Simulation summary

* PuGe3 (P4/mmm): HISS calculated band gap 0.0 eV
* ScZr5 (Cm, No. 8): DFT-HSE06 calculated band gap 0.0 eV
* Pb3Zn3S2Te4 (P4mm, No. 99), on the lattice of Pb3Cd3S2Te4: vdW-DF2 calculated band gap 0.0 eV
* cubic potassium hexabromotellurate(IV), -1% uniaxial strain along [001]: DFT-HSE06 calculated band gap 2.6 eV [expt.: unstrained K2TeBr6 (P21/c): optical gap 2.17 eV (optical)]